DFT results

r²SCAN run on SbNbS4 in P-6m2, tungsten-for-niobium substitution, 1 in 4 (remark: doubtful: it includes the strain energy of another functional's geometry) finished: substitutional energy = 1.18 eV
SevenNet-l3i5 (machine-learned potential) run on wurtzite ZnTe in P63mc, (11-20) surface, 6.5 Å film finished: surface energy γ = 0.21 J/m² [experimental value: ZnTe (F-43m): surface energy = 0.56 J/m² ((110) face, fracture energy, fracture experiments)]
LDA run on ordered InP0.2As0.8 in Cm, tellurium-for-arsenic substitution (site 1 of 4), 1 in 12 (remark: doubtful: it includes the strain energy of another functional's geometry) finished: substitutional energy = 0.24 eV
r2SCAN+D3(BJ) run on HfPtS4 in C2/m, two-dimensional structure, 2 layers finished: conduction band minimum below the vacuum level = 5.28 eV
vdW-DF-cx run on WAsBr, Te substituting for As in a sheet, under +2% of biaxial strain in its plane, 1 in 12 (remark: doubtful) finished: workfunction = 5.20 eV
PET-OMAD-S (machine-learned potential) run on ScTa3Re2 in Imm2 finished: VRH shear modulus G = 68.78 GPa, modulus of elasticity (Hill average) = 185.4 GPa, maximum phonon frequency at Γ (simulation cell) = 272.9 1/cm
HSEsol run on In3Al3As5Sb in Cm, neutral arsenic-site vacancy (next to 2 Al and 2 In), 36-atom cell (remark: doubtful) finished: total spin magnetic moment of the cell = 1 μ_B
PBE+rVV10L run on ordered InSe0.5S0.5 in R3m, two-dimensional structure, 4 layers (remark: doubtful) finished: ionization potential = 5.34 eV
HSE06@PBE run on GaN(10-10) surface, 11.2 Å film finished: theoretical bandgap = 2.64 eV [experimental value: bulk GaN (wurtzite, P63mc): band gap = 3.5 eV]
r²SCAN run on ordered MgS0.5Se0.5(11-20) surface in R-3m, 7.5 Å film (remark: doubtful: it includes the strain energy of another functional's geometry) finished: surface energy γ = 0.84 J/m²
PET-MAD-S 1.6 (machine-learned potential) run on Zn2Al3(010) surface in Immm, 21.3 Å film finished: surface energy γ = 1.08 J/m²
PBE run on 1T-PtSe2 in P-3m1, sheet, 2 layers finished: conduction band minimum below the vacuum level = 4.45 eV
PBEsol run on CuRh2Se4 in I41/amd, arsenic-for-selenium substitution, 1 in 16 finished: substitutional energy = 0.28 eV
LDA run on HfSnSe4 in I41/a (remark: doubtful: it includes the strain energy of another functional's geometry) finished: formation energy = -0.70 eV atom⁻¹
PBE+rVV10L run on WSSe in R3m, two-dimensional structure, 2 layers (remark: doubtful) finished: conduction band minimum below the vacuum level = 3.33 eV
MACE-MPA-0 (machine-learned potential) run on 4H-SiC in P63mc, nitrogen-for-carbon substitution (site 2 of 2), under -1% of biaxial strain in the (0001) plane, 1 in 16 finished: substitutional energy = -1.03 eV